First-principles data

Q: What does r2SCAN give for Sn2Pd (space group Cmce)?
A: The enthalpy of formation is -0.26 eV atom⁻¹.
Experiment gives Sn2Pd (I41/acd) a formation enthalpy of -150 kJ/mol (at 300 K, by direct drop calorimetry).

Q: What does r2SCAN give for ScMg2BiO6 (space group R3)?
A: The ρ is 5.74 g/cm^3, the formation energy ΔEcp relative to the most competing phases is 5 meV atom⁻¹ and the cohesive energy Ec is 5.16 eV atom⁻¹.